DFT results

At the PBEsol level, NaLaSn2O6 (space group I-42m) (+2% biaxial strain in the (110) plane) shows a calculated energy gap of 1.7 eV.
According to PBEsol, Pt6PbSi2 (space group P-6) (at the lattice parameters of Pt6GeSi2) has a calculated energy gap of 0.0 eV.
According to PBEsol0, Sr6CN2Te (space group P4/mmm) has a calculated energy gap of 1.3 eV.
According to HSE06@PBE, wurtzite gallium(III) nitride (space group P6_3mc) (-1.2% axial strain in the [1-100] direction) has a calculated energy gap of 3.2 eV. When unstrained GaN (P63mc) is measured, the band gap is 3.39 eV (300 K).
At the HSE06 level, InBN2 (space group Pmm2) shows a calculated energy gap of 1.4 eV.
At the HSE06@PBE level, a freestanding sheet of Hf2ZrS6 (in-plane εxx = εyy = -2%) shows a calculated energy gap of 1.8 eV.
At the r2SCAN+rVV10 level, 2H-CuInO2 (space group P63/mmc) shows a calculated energy gap of 0.7 eV.
According to PBE0@PBE, In3AlN4 (space group Cm) has a calculated energy gap of 2.0 eV.
According to SCAN, Ge4Si (space group Imma) (-1.5% isotropic strain within the (001) plane) has a calculated energy gap of 0.5 eV. Measurements on unstrained Ge0.8Si0.2 (alloy, Fd-3m) find a band gap of 0.86 eV (single crystal).
According to LDA, Pt2SSeTe2 (space group Pm) has a calculated energy gap of 0.0 eV.
According to PBE0@PBE, GaAl3N4 (space group Pm) (uniaxial strain ∥ [100]: -3%, transverse dimensions constant) has a calculated energy gap of 5.5 eV. When Al0.75Ga0.25N (alloy, wurtzite, P63mc) is measured, the band gap is 5.25 eV (film, 300 K, deep-UV photoluminescence).
According to PBE0@PBE, CdZnW2O8 (space group P2) (-1% isotropic strain within the (001) plane) has a calculated energy gap of 5.4 eV.
At the vdW-DF-cx level, a sheet of HfMoSe4 shows a calculated energy gap of 0.0 eV.
According to HSE06, PdTe2 (palladium ditelluride) (space group Pa-3) (remark: doubtful: the step to a band edge, which was taken from another method's bands, may not hold here) has a calculated energy gap of 0.0 eV. In experiments on PdTe2 (C6, P-3m1), the band gap is 0 eV (a metal, no gap).
According to PBEsol, Ag4CuAl5 (space group P-6m2) (at 1.5 GPa) has a calculated energy gap of 0.0 eV.
At the LDA level, PbCdSn2S4 (space group C2/m) (-2.25% biaxial strain in the (100) plane) (remark: doubtful: the gap is so narrow that the bands may be crossed or inverted) shows a calculated energy gap of 0.1 eV.
According to TPSS, Pb2SnNbO6 (space group P4/mmm) has a calculated energy gap of 0.0 eV.
At the HSE06@PBE level, monoclinic zirconium molybdate (space group C2/c) (+3% isotropic strain within the (010) plane) shows a calculated energy gap of 4.6 eV.
According to HSEsol, In2AlGaAsSb3 (space group Amm2) (+5.4% shear, axes [001] and [010]) (remark: doubtful: the k-mesh, or the interpolation on it, may be too coarse) has a calculated energy gap of 0.2 eV.
At the HSE06 level, Ba2Bi2Te5 (space group P-3m1) (at the lattice parameters of Pb2Bi2Te5) shows a calculated energy gap of 0.0 eV.
According to HSE06@PBE, Bi2O2Se (bismuth oxyselenide) (space group I4/mmm) (-3% axial strain in the [001] direction) has a calculated energy gap of 1.1 eV.
According to PBE+U, pyrophanite (manganese(II) titanate) (space group R-3) has a calculated energy gap of 2.5 eV.
At the GW (G0W0 from LDA) level, GeZrO4 (space group Cmmm) shows a calculated energy gap of 3.1 eV.
At the PBEsol level, BaSnZr2O6 (space group P4/mmm) (on the lattice of SrSnZr2O6) shows a calculated energy gap of 3.1 eV.
According to GW (G0W0 from PBE), La2Cl3Br3 (space group Pm) (remark: doubtful) has a calculated energy gap of 7.8 eV.
According to WC, CaF2-type nickel disilicide ((111) biaxial strain, ε∥ = +2%, ε⊥ = 0) has a calculated energy gap of 0.0 eV.
According to LDA, TiMoS2Se2 (space group Pm) has a calculated energy gap of 0.0 eV.
At the LDA+SOC level, Ge4SSe2Te (space group Pm) ((001) biaxial strain, ε∥ = +2%, ε⊥ = 0) shows a calculated energy gap of 0.6 eV.
According to AM05, monoclinic dicopper tin trisulfide ((001) biaxial strain, ε∥ = +2%, ε⊥ = 0) has a calculated energy gap of 0.0 eV.
According to PBE+D3(BJ), In3Cu5O4 (space group Cm) has a calculated energy gap of 0.0 eV.
According to HSE06@PBE, ZnTe (zinc telluride) (space group P6_3mc) has a calculated energy gap of 2.2 eV. Experiment gives ZnTe (F-43m) a band gap of 2.26 eV (bulk).
According to HSE06@PBE, ZnSnS3 (space group P3m1) (relaxed from P3m1) has a calculated energy gap of 1.4 eV.